Simulation summary

Formula, Space group, System, Functional, Remark, Result, observed
SiGe, P-3m1, -, LDA, -, volume 20.6 Å³/atom, -
AsNiSe3, "C2/m, no. 12", under 4.5 GPa, rVV10, -, volume 20.4 Å³/atom, -
CaMnBi2, "P4/nmm, no. 129", +3% shear deformation between [110] and [001], MACE-MPA-0 (machine-learned potential), not the ground state, energy relative to the unstrained cell 1.532 meV/atom; shear stress 0.585 GPa, -
ZrO2, P42/nmc, "+3.6% biaxial strain in the (001) plane, other dimensions held", PBEsol, -, "energy relative to the unstrained cell 48.82 meV/atom; mean in-plane stress, positive in tension 18.34 GPa", -
BaAs2, "P6/mmm, no. 191", using the BaSi2 cell parameters, r²SCAN+D3(BJ), doubtful, mean Fermi velocity 7.255 10⁵ m/s, -
ordered HfSi0.75Ge0.25, "P2/m, no. 10", -, PBE, -, density 9.993 g/cm³; mean distance to the nearest neighbour 2.715 Å; lattice constant a 4.887 Å; lattice constant b 3.916 Å; lattice constant c 7.562 Å; β of the conventional cell 90.27 °, -
Ga3SbAs2, "P3m1, no. 156", -, SevenNet-0 (machine-learned potential), -, bulk modulus 47 GPa, -
Ba3LaBi2, Immm, -, PBEsol, without LO-TO splitting, highest zone-center phonon frequency 95 cm-1, -
KLaHfNbO6, F-43m, at 1.5 GPa, PBE, -, calculated band gap 0.00 eV, -
h-BN-type magnesia, -, under 8 GPa, LDA, -, volume 10.2 Å³/atom, "MgO (Fm-3m) at ambient pressure: volume = 9.35 Å³/atom (300 K, diffraction)"
In2YAlN4, "Pm, no. 6", -, PBEsol, doubtful, static dielectric constant 13.2, -
manganese(II) sulfide, "R-3m, no. 166", -1.5% equibiaxial strain in (10-10), PBEsol, -, strain normal to the (10-10) plane 1.164 %, -
GaSbSTe2, "R3m, no. 160", -, PBEsol, -, volume 25.0 Å³/atom, -
InGaSbAs, "Pmm2, no. 25", -, PBEsol, -, bulk modulus 53 GPa, -
rutile stannic oxide, -, "under uniaxial strain of +3% in the [001] direction, other dimensions fixed", LDA, -, calculated smallest direct gap 0.457 eV, "unstrained SnO2 (rutile, P42/mnm): band gap = 3.6 eV (single crystal)"
indium(III) arsenide, "Pa-3, no. 205", -, GFN1-xTB (tight binding), -, volume 24.1 Å³/atom, InAs (F-43m): volume = 27.79 Å³/atom (diffraction)
TiNiAl2, "Fm-3m, no. 225", -, PBEsol, -, net magnetic moment 0.00 μB/atom, -
CrPdOSe, "Pm, no. 6", -, PBE, -, calculated band gap 0.00 eV, -
ScAl2N3, "P3m1, no. 156", -, PBEsol, -, lattice constant a 3.193 Å; lattice constant c 7.953 Å; density 3.333 g/cm³; mean distance to the nearest neighbour 1.925 Å; shortest distance from N to its first shell of neighbours 1.892 Å; longest distance from N to its first shell of neighbours 2.130 Å, -
ZrPt3Se5Te3, "P3m1, no. 156", +1% equibiaxial strain in (0001), PBE+D3(BJ), -, lattice constant a 3.903 Å; lattice constant c 20.89 Å; density 8.765 g/cm³; mean distance to the nearest neighbour 2.638 Å; shortest distance from Se to its first shell of neighbours 2.554 Å; longest distance from Se to its first shell of neighbours 2.733 Å, -
Na3Bi2PS6, "P-3m1, no. 164", -, MACE-MPA-0 (machine-learned potential), -, shear modulus (Hill average) 25.99 GPa; Young's modulus (Hill average) 64.33 GPa; elastic constant C11 87.40 GPa; elastic constant C12 26.18 GPa; elastic constant C13 22.45 GPa; elastic constant C33 58.61 GPa, -
ZrMoN2, P-6m2, -, PBE, -, lattice constant a 3.658 Å; lattice constant c 4.462 Å; density 6.911 g/cm³; mean distance to the nearest neighbour 2.112 Å, -
HgZn3SeTe3, "P3m1, no. 156", under 3 GPa, r2SCAN, -, volume 27.2 Å³/atom, -
InC, "P63/mmc, no. 194", -, optB86b-vdW, -, volume 16.4 Å³/atom, -
Mn3Fe3Sn2, "P-6m2, no. 187", -, r2SCAN, -, density of states within about 0.2 eV of the Fermi level 0.816 states/eV per atom; spin polarisation near the Fermi level -34.12 %; largest spin moment on one atom 3.117 μB, -
CsCl-type RuSi, Pm-3m, -, PBE, -, volume 12.7 Å³/atom, -
rock-salt LiBr, Fm-3m, +3.6% shear strain between [001] and [110], PBE, -, static dielectric constant 17.8, "unstrained LiBr (NaCl type, Fm-3m): static permittivity = 13.2 (infrared reflectivity oscillator fit)"
Nb3VN4, "P-6m2, no. 187", -, PET-OMat-S (machine-learned potential), -, volume 10.5 Å³/atom, -
ordered Cd0.5Zn0.5O, "P3m1, no. 156", -1.5% equibiaxial strain in (0001), PBE, -, volume 14.2 Å³/atom, -
KCoSe2, "C2/c, no. 15", -, PBEsol, not the ground state, volume 23.9 Å³/atom, -
sulvanite-type copper tantalum sulfide, -, -, PBE, -, static dielectric constant 6.2, -
NbCo, "Pm-3m, no. 221", under uniaxial strain of -0.5% in the [111] direction, AM05, -, calculated band gap 0.00 eV, -